Computed values

## Co3GeSi5 [No. 156], start: r²SCAN
G0W0 from r²SCAN results
G0W0 quasiparticle weight at the Fermi level (r2SCAN starting point): 0.70
quasiparticle band narrowing at the Fermi energy (G₀W₀ on top of r²SCAN): 15 %
occupied band width W_occ (G0W0 starting from r²SCAN): 14.02 eV

## Pb4Sn2TaAsO13 [No. 5]
r²SCANh results
net magnetic moment μ: 0.00 μB per atom

## chalcopyrite AgFeSe2 [No. 122], temperature: 300
Boltzmann equation in the hybrid HSE06 results
phonon ⟨Γ/ω⟩ at 300 K (HSE06, BTE): 4.46 %
κ_C/(κ_P + κ_C) at 300 K (phonon BTE, HSE06): 8.19 %

## CdPt3O7 [No. 148]
r²SCAN results
bulk modulus B: 86 GPa

## SnSi [P63mc]
r²SCAN+rVV10 results
net magnetic moment μ: 0.00 μB per atom

## Pb3O4 [P42/mbc]
AMSET without the carriers' screening of phonons (r²SCAN's bands fitted to HSE06's, with spin-orbit coupling) results
relative contribution of polar optical phonons to hole scattering in the pure crystal at 900 K: 98 %
p-type power factor anisotropy at 900 K (AMSET, best-axis peak over worst-axis value at the same doping): 1.2
(S²σ)_max for hole doping along the highest-PF axis (AMSET, T = 900 K): 3.4 μW/(cm K²)
p-type conductivity at p = 10¹⁹ cm⁻³ and 900 K (AMSET): 1 S/cm
hole mobility at p = 10¹⁹ cm⁻³ and 900 K (AMSET): 1 cm²/Vs

## SrYHf2N4 [No. 74]
r²SCAN results
calculated density: 9.08 g/cc
decomposition energy (negative if stable): 50 meV per atom
total density of states (TDOS) at E_F: 0.15 per eV per atom

## Rb2Hf3O6(O2) [No. 12]
HSE results
calculated electronic band gap: 3.18 eV

## Co3RhSn3Ge3Te6 (10-11) surface [No. 148], no spin
r²SCAN results
surface energy γ: 0.74 J/m^2

## OsSb2 [No. 58]
r²SCAN results
modulus of elasticity in shear: 99 GPa
E: 240 GPa

## Ca2N [No. 166]
isotropic Eliashberg theory in r²SCAN results
r2SCAN superconducting transition temperature from isotropic Eliashberg theory including any spin-orbit correction: 0.0 K

## HfZr2TiPt4 [Pm]
r²SCAN results
bulk modulus B: 184 GPa

## ThMo2Ge2 [Imma]
r²SCAN results
calculated electronic band gap: 0.00 eV

## TiV3O [No. 129]
r²SCAN results
volume: 11.9 A^3/atom

## FeNi2 [No. 62]
r²SCAN results
net magnetic moment μ: 1.50 μB per atom
lab value: FeNi2 (alloy, Fm-3m): saturation moment per atom = 1.444 μB (2 K, SQUID)

## MgPt2Al4 [No. 166], wavelength: 800, thickness: 10
GGA-PBEsol results
reflectance contrast between polarisations at 800 nm: 1 points

## CuCdMnPtO6 [No. 47], temperature: 300
Boltzmann equation in r²SCAN+rVV10 results
mean phonon Γ/ω (r2SCAN+vdW, 300 K): 1.0 %

## Cs4Cd3Te7 [No. 8]
QSGW with the vertex results
quasiparticle band gap from QSGW including vertex corrections: 1.72 eV
minimum direct band gap from QSGW with vertex corrections: 1.78 eV

## CuGeSi3 [No. 164], gap: HSE06, wavelength: 365, period: 100, width: 30, height: 150
Meep, on r²SCAN results
extinction ratio of the wire grid at 365 nm: 45.1 dB
365 nm transmittance as a wire-grid polarizer: 54 %

## BiCrO3 [No. 62]
r²SCAN+U results
net magnetic moment μ: 0.00 μB per atom
lab value: BiCrO3 (C2/c): saturation moment per atom = 0.01 μB (in a saturating field, approximate weak net moment of antiferromagnet, below 120 K)

## In18O19 (1 0 0) surface [No. 44]
r²SCAN results
surface energy γ: 0.73 J/m^2

## InGa3N4 [I-42m], temperature: 300
HSE results
c-axis lattice thermal conductivity at 300 K from the Boltzmann transport equation with HSE06: 85.67 W/(m K)
lab value: In0.25Ga0.75N (alloy, P63mc): thermal conductivity = 2.8 W/(m K) (film, 608 nm, 295 K, time-domain thermoreflectance)

## fluorite-type CuAl2 [No. 225]
r²SCAN results
ΔH_f: -0.21 eV atom⁻¹
lab value: CuAl2 (I4/mcm): formation enthalpy = -0.141 eV/atom (298 K)

## Rb7Na3Er4(IO3)F21 [No. 146]
HSE results
remark: 4f levels left out
calculated electronic band gap: 6.38 eV

## Cu3MoO6 [No. 205]
r²SCAN+U results
calculated electronic band gap: 1.87 eV

## Bi4Au2O9 (1 0 2) surface [No. 114]
r²SCAN results
surface energy γ: 0.38 J/m^2

## AcHO (1 0 1) surface [No. 129]
r²SCAN results
surface energy γ: 0.65 J/m^2

## Bi2O2(TeO3) [No. 15]
r²SCAN results
ε_inf: 5.22

## Sc2ZrO5 [Cmcm]
r²SCAN results
net magnetic moment μ: 0.00 μB per atom

## TbBiO3 (11-26) surface [No. 161]
r²SCAN results
surface energy γ: 0.98 J/m^2

## Na9Be3B10O21(BO3) [No. 146]
r²SCAN results
remark: without LO-TO splitting
highest phonon wavenumber at q = 0 (without LO–TO splitting): 1439 cm-1

## TiTc2Se [P4/nmm]
r²SCAN results
net magnetic moment μ: 0.00 μB per atom